With r²SCAN+D3(BJ), we obtain for PtTaS2Se2 (space group C2/m) a formation energy of -0.67 eV/atom. With DFT-HSE06, we obtain for ZrFe2Sb (space group P63/mmc) (remark: not the ground state) a mean density of states in a window of roughly ±0.2 eV centred on EF of 0.384 states/eV per atom, a DOS spin polarization near EF of -53.24 % and a largest on-site spin moment of 2.996 μB. With DFT-r2SCAN, we obtain for MoWO6 (space group P4mm) (-2% biaxial strain in the (001) plane) (remark: doubtful: two programs disagree under PBEsol) a c of 4.122 angstrom, a smallest first-neighbour distance of molybdenum of 1.700 angstrom and a strain perpendicular to the (001) plane of 2.722 %. Calculations on Pb4CdS2Se3 (space group R-3m) with PET-OMat-S (machine-learned potential) yield an isotropic shear modulus μ (Hill approximation) of 18.61 GPa, a Hill Young's modulus EH of 49.58 GPa, a C11 of 69.58 GPa, a C12 of 38.80 GPa, a C13 of 38.53 GPa and a C33 of 71.66 GPa. With DFT-PBEsol, we obtain for WPd (space group P4/nmm) a lowest zone-center optical phonon frequency (negative if imaginary) of -56.72 1/cm. With optB88-vdW, we obtain for Ir4Pt6Ni2CuAu3 (space group P1) (at 3 GPa) a mean density of states in a window of roughly ±0.4 eV centred on EF of 1.159 states/eV per atom. With DFT-HSE06, we obtain for CsAuMnTe2 (space group Cmme) (moments aligned ↑↑↓) a net magnetization of 0.33 μB/atom. Calculations on double perovskite Ba2CuOsO6 ((001) biaxial strain, ε = -1.5%) with DFT-PBEsol yield a mean density of states in a window of roughly ±0.2 eV centred on EF of 0.641 states/eV per atom, a DOS spin polarization near EF of 63.35 %, a largest on-site spin moment of 0.515 μB, an elastic strain energy of 0.608 meV/atom and a ⟨σ∥⟩ (tension positive) of -1.099 GPa. With MS-PBEl, we obtain for V2MoAl (space group P42/mmc) (uniaxial strain ε = -1% along [110]) a mean density of states in a window of roughly ±0.2 eV centred on EF of 1.327 states/eV per atom. With DFT (LDA), we obtain for carbon tetrabromide (CBr4) (space group I-42m) (under 1 GPa pressure) a volume of 24.6 Å^3/atom. Experimentally, CBr4 (C2/c) at ambient pressure has a volume of 31.88 Å³/atom (diffraction). Calculations on ScAgGa (space group P-6m2) with DFT-PBEsol yield a mean density of states in a window of roughly ±0.2 eV centred on EF of 0.714 states/eV per atom and a ⟨vF⟩ of 4.432 10⁵ m/s. With PET-OMat-S+D3(BJ) (machine-learned potential), we obtain for Cs2K4I5Br (space group Amm2) (shear strain of +3.6% between the [001] and [010] directions) an elastic strain energy of 0.443 meV/atom and a shear stress of 0.086 GPa. Calculations on LiMg2AlSe4 (space group I-4) with DFT-HSE06 yield a bulk modulus of 45 GPa. Calculations on CaIrNi (space group Imma) with optPBE-vdW yield a formation energy of -0.46 eV/atom. With r²SCAN+rVV10, we obtain for Fe2Ga2Te5 (space group P-3m1) (remark: not the ground state) a net magnetization of 0.81 μB/atom. Calculations on C10H10Br4 (space group P21/c) with rVV10 (remark: without LO-TO splitting) yield a highest phonon wavenumber at q = 0 (without LO–TO splitting) of 3107 1/cm. Calculations on LiAgSiSSe2 (space group P21) with DFT-HSE06 yield a ρ_calc of 4.075 g/cm3, a mean nearest-neighbour distance of 2.326 angstrom, an a of 7.024 angstrom, a lattice constant b of 6.215 angstrom, a c of 7.127 angstrom and a cell angle beta (conventional cell) of 119.3 °. Calculations on silver hydrogen fluoride (AgHF2) (space group P63/mmc) (+2.4% (0001) biaxial strain, out-of-plane dimension fixed) with DFT-HSE06 yield a computed lowest direct band-gap energy E_dir of 3.812 eV, an orientationally averaged effective hole mass (harmonic average) of 5.044 m0, an elastic strain energy of 3.619 meV/atom and a ⟨σ∥⟩ (tension positive) of 1.552 GPa. Calculations on GaBPAs (space group R3m) ((0001) biaxial strain, ε = +1.2%) with PET-MAD-S 1.6 (machine-learned potential) yield a lowest zone-center optical phonon frequency (negative if imaginary) of 105.2 1/cm. With PBEsol+D3(BJ), we obtain for InAlCl6 (space group C2) a computed band gap of 3.74 eV. With optB88-vdW, we obtain for Ca2NiN2 (space group C2/m) (uniaxial strain ε = +1% along [010]) a mean density of states in a window of roughly ±0.2 eV centred on EF of 0.378 states/eV per atom. Calculations on ZrRuMnAl (space group F-43m) (-0.8% uniaxial strain along [001]) with DFT-r2SCAN yield a mean density of states in a window of roughly ±0.2 eV centred on EF of 0.801 states/eV per atom, a ⟨vF⟩ of 2.750 10⁵ m/s, a DOS spin polarization near EF of -35.52 % and a largest on-site spin moment of 3.374 μB. With HSE06+D3, we obtain for InGaSSe (space group R3m) ((0001) biaxial strain, ε = -1.6%) a volume of 25.2 Å^3/atom. Calculations on Cs3Rb2CuSbAs (space group R3m) with DFT-r2SCAN yield a formation energy of -0.47 eV/atom. Calculations on Sc4CSeS2 (space group Cmmm) with DFT-r2SCAN yield a volume of 17.1 Å^3/atom. With HSE12s, we obtain for ScMnPd6 (space group P4/mmm) a net magnetization of 0.58 μB/atom. Calculations on ZnSiPSb (space group Cc) with MACE-MPA-0 (machine-learned potential) yield a volume of 23.4 Å^3/atom. Calculations on MgCu5Sn (space group P4/mmm) with DFT-PBEsol yield a volume of 14.6 Å^3/atom. Calculations on TiMoTaC3 (space group P3m1) (at 4 GPa) with MS2 yield a mean density of states in a window of roughly ±0.2 eV centred on EF of 0.390 states/eV per atom. Calculations on Hg4Se3Te (space group R3m) ((0001) biaxial strain, ε = +1%) with DFT-r2SCAN yield a volume of 31.5 Å^3/atom. With rSCAN, we obtain for L12 VPd3 ((001) biaxial strain, ε = -0.5%) (remark: doubtful: the cells may be in different spin or electronic states, so their differences needn't come from the stated change) a mean density of states in a window of roughly ±0.2 eV centred on EF of 0.902 states/eV per atom, a ⟨vF⟩ of 2.818 10⁵ m/s, a DOS spin polarization near EF of 65.11 % and a largest on-site spin moment of 1.683 μB. With DFT-PBEsol, we obtain for SrPdBi2O6 (space group R3) (remark: doubtful: the cell is unstable against strain in DFT) an isotropic shear modulus μ (Hill approximation) of 13.55 GPa, a Hill Young's modulus EH of 38.97 GPa, a C11 of 152.9 GPa, a C12 of 135.0 GPa, a C13 of 78.47 GPa and a C33 of 107.8 GPa.